Q: What does DFT (PBEsol) give for TiPdTe4 (space group No. 164) (remark: without LO-TO splitting)?
A: The highest phonon wavenumber at q = 0 (without LO–TO splitting) is 263 cm-1.

Task: estimate the DFT (PBEsol) result for ZnAl3 (space group No. 12) (remark: without LO-TO splitting).
Answer: highest phonon wavenumber at q = 0 (without LO–TO splitting) 314 cm-1

Q: What does DFT-LDA give for Pb2Sb2STe4 (space group No. 160) (remark: without LO-TO splitting)?
A: The highest phonon wavenumber at q = 0 (without LO–TO splitting) is 202 cm-1.

Q: What does r2SCAN meta-GGA give for Ti (space group No. 191) (ε_[0001] = -0.75%, uniaxial) (remark: without LO-TO splitting)?
A: The highest phonon wavenumber at q = 0 (without LO–TO splitting) is 237 cm-1.

Task: estimate the SevenNet-l3i5 (machine-learned potential) result for BaIn2O4 (space group No. 141) (remark: without LO-TO splitting).
Answer: highest phonon wavenumber at q = 0 (without LO–TO splitting) 563 cm-1

Q: What does r2SCAN meta-GGA give for CuIn2 (space group P4/mmm) (remark: without LO-TO splitting)?
A: The highest phonon wavenumber at q = 0 (without LO–TO splitting) is 181 cm-1.

Task: estimate the HSE06 hybrid DFT result for B1 ZnTe (remark: without LO-TO splitting).
Answer: highest phonon wavenumber at q = 0 (without LO–TO splitting) 38 cm-1
Measurements on ZnTe (zinc blende, F-43m) find a highest zone-centre phonon of 177 cm⁻¹ (single crystal, 300 K, off-resonance Raman).

Q: What does SevenNet-0 (machine-learned potential) give for AgRu7 (space group No. 123) (remark: without LO-TO splitting)?
A: The highest phonon wavenumber at q = 0 (without LO–TO splitting) is 213 cm-1.

Task: estimate the HSE06 hybrid DFT result for La2NiCu (space group Amm2) (remark: without LO-TO splitting).
Answer: highest phonon wavenumber at q = 0 (without LO–TO splitting) 137 cm-1

Task: estimate the DFT (PBEsol) result for Cu2SiSe3 (space group No. 36) (remark: without LO-TO splitting).
Answer: highest phonon wavenumber at q = 0 (without LO–TO splitting) 420 cm-1

Task: estimate the r2SCAN meta-GGA result for Sr3SnO4 (space group No. 38) (remark: without LO-TO splitting).
Answer: highest phonon wavenumber at q = 0 (without LO–TO splitting) 481 cm-1

Q: What does PET-OMAD-S (machine-learned potential) give for GaAlAsSb (space group No. 26) (remark: without LO-TO splitting)?
A: The highest phonon wavenumber at q = 0 (without LO–TO splitting) is 340 cm-1.

Q: What does EAM (force field) give for CuAl5 (space group No. 12) (remark: without LO-TO splitting)?
A: The highest phonon wavenumber at q = 0 (without LO–TO splitting) is 311 cm-1.

Q: What does DFT (PBEsol) give for In3Al2P4Bi (space group No. 160) (remark: without LO-TO splitting)?
A: The highest phonon wavenumber at q = 0 (without LO–TO splitting) is 424 cm-1.

Task: estimate the DFT (PBEsol) result for NaCdIrH6 (space group No. 216) (at 2.5 gigapascals) (remark: without LO-TO splitting).
Answer: highest phonon wavenumber at q = 0 (without LO–TO splitting) 2097 cm-1

Task: estimate the r2SCAN meta-GGA result for ScBi2SbS6 (space group No. 1) (ε_[001] = +2.4%, uniaxial) (remark: without LO-TO splitting).
Answer: highest phonon wavenumber at q = 0 (without LO–TO splitting) 354 cm-1

Q: What does HSE06 hybrid DFT give for SrMgPdZn (space group R3m) (remark: without LO-TO splitting)?
A: The highest phonon wavenumber at q = 0 (without LO–TO splitting) is 285 cm-1.

Task: estimate the HSE06 hybrid DFT result for K2CdSiS3Te (space group No. 8) (in the Ag2CdSiS3Te lattice) (remark: without LO-TO splitting).
Answer: highest phonon wavenumber at q = 0 (without LO–TO splitting) 590 cm-1

Q: What does MACE-MPA-0 (machine-learned potential) give for Ta5Hg (space group No. 123) (remark: without LO-TO splitting)?
A: The highest phonon wavenumber at q = 0 (without LO–TO splitting) is 127 cm-1.

Task: estimate the PET-MAD-S 1.6 (machine-learned potential) result for Sr2PdPtH8 (space group C2/m) (remark: without LO-TO splitting).
Answer: highest phonon wavenumber at q = 0 (without LO–TO splitting) 2080 cm-1

Task: estimate the r2SCAN meta-GGA result for InGa3Al2As6 (space group Cm) (remark: without LO-TO splitting).
Answer: highest phonon wavenumber at q = 0 (without LO–TO splitting) 364 cm-1

Q: What does r2SCAN+D3(BJ) give for ZrTiPt2Si2 (space group No. 115) ((100) biaxial strain, ε_∥ = -2.4%, ε_⊥ = 0) (remark: without LO-TO splitting)?
A: The highest phonon wavenumber at q = 0 (without LO–TO splitting) is 396 cm-1.

Q: What does SevenNet-l3i5 (machine-learned potential) give for Sc2O2Se (space group No. 164) (remark: without LO-TO splitting)?
A: The highest phonon wavenumber at q = 0 (without LO–TO splitting) is 488 cm-1.

Task: estimate the r2SCAN+D3(BJ) result for delafossite YCuO2 (space group R-3m) (+1% uniaxial strain along [11-20]) (remark: without LO-TO splitting).
Answer: highest phonon wavenumber at q = 0 (without LO–TO splitting) 686 cm-1

Task: estimate the DFT (PBEsol) result for Ni7Ge (space group Fm-3m) (+2.4% biaxial strain in the (001) plane) (remark: without LO-TO splitting).
Answer: highest phonon wavenumber at q = 0 (without LO–TO splitting) 305 cm-1

Q: What does DFT (PBEsol) give for Sb3GaS4Te2 (space group Cm) (on the lattice of In3GaS4Te2) (remark: without LO-TO splitting)?
A: The highest phonon wavenumber at q = 0 (without LO–TO splitting) is 352 cm-1.

Q: What does r2SCAN meta-GGA give for Fe2Ga3 (space group No. 164) (remark: without LO-TO splitting)?
A: The highest phonon wavenumber at q = 0 (without LO–TO splitting) is 294 cm-1.

Q: What does MACE-MPA-0+D3(BJ) (machine-learned potential) give for Al2S2BrI (space group No. 25) (remark: without LO-TO splitting)?
A: The highest phonon wavenumber at q = 0 (without LO–TO splitting) is 382 cm-1.

Q: What does DFT (PBEsol) give for Cd4S3Se (space group I4/mmm) (+2% uniaxial strain along [100]) (remark: without LO-TO splitting)?
A: The highest phonon wavenumber at q = 0 (without LO–TO splitting) is 252 cm-1.

Task: estimate the optB88-vdW result for NaRa2O6Br (space group Fm-3m) (-1.5% biaxial strain in the (001) plane) (remark: without LO-TO splitting).
Answer: highest phonon wavenumber at q = 0 (without LO–TO splitting) 587 cm-1

Q: What does PET-OMat-S (machine-learned potential) give for Sc2RuAg2 (space group No. 139) (remark: without LO-TO splitting)?
A: The highest phonon wavenumber at q = 0 (without LO–TO splitting) is 294 cm-1.

Task: estimate the MACE-MPA-0+D3(BJ) (machine-learned potential) result for InGa3Te3S (space group P3m1) (at 2 GPa) (remark: without LO-TO splitting).
Answer: highest phonon wavenumber at q = 0 (without LO–TO splitting) 273 cm-1